Simulation summary

r2SCAN meta-GGA run on AuCuGeSe4Zn (space group I-4, #82) finished: lowest optical phonon at the zone centre (negative if imaginary) = 14.49 cm⁻¹
PBEsol+SOC run on Mo2Rh intermetallic (space group Fd-3m, #227) finished: density of states within about 0.2 eV of the Fermi level = 0.676 states/eV per atom
HSE06 hybrid DFT run on Ba2OSb2Zn2 (space group P6_3/mmc, #194), lattice parameters set to Sr2Zn2Sb2O values finished: theoretical smallest direct gap = 1.571 eV
HSE06+D3 run on CaCl2N2 (space group C2/m, #12), (001) in-plane biaxial strain of +0.8% (remark: without LO-TO splitting) finished: highest zone-center phonon = 2551 cm⁻¹
MACE-MPA-0 (machine-learned potential) run on SrSi2-type barium silicide, (111) in-plane biaxial strain of +2% finished: volume = 26.0 Å³ per atom; vs expt.: unstrained BaSi2 (P-3m1): volume 25.20 Å³/atom (diffraction)
HSE06 hybrid DFT run on half-Heusler AlGeLi finished: volume = 17.7 Å³ per atom; vs expt.: volume 17.81 Å³/atom (293 K, diffraction)
r2SCAN+D3(BJ) run on GeSc2Se6Si (space group R3, #146), (0001) in-plane biaxial strain of -4.5% finished: energy relative to the unstrained cell = 41.21 meV/atom, mean in-plane stress, positive in tension = -6.381 GPa
rVV10 run on diarsenic triselenide (space group C2/m, #12), uniaxial [010] strain of -1.5%, laterally clamped finished: energy relative to the unstrained cell = 1.816 meV/atom, uniaxial stress, positive in tension = -1.575 GPa